Compound; Space group; System; experiment; Functional; Remark; Result
La2Ir3AgGa4; #115; neutral lanthanum on the gallium site (LaGa) (site 2 of 3), 30-atom supercell; -; HSE06; -; density of states within about 0.4 eV of the Fermi level 0.492 states/eV per atom
orthorhombic perovskite strontium stannate; #62; substitutional sulfur on the oxygen site (SO) (5-fold site), 1/24 substitution; undoped SrSnO3 (Pnma): band gap 3.88 eV (powder, optical absorption edge); HSE06; -; "computed widest gap near the Fermi level 3.002 eV; computed gap between filled and empty levels 3.002 eV"
Y3AsS2; P-3m1; (10-10) surface, 3.4 Å film; -; HSE06; doubtful: it includes the strain energy of another functional's geometry; surface energy 1.1 J/m2
BaSr2RhO5; #71; (100) surface plane, t_film = 7.6 Å; -; HSE06; -; electron affinity 2.6 eV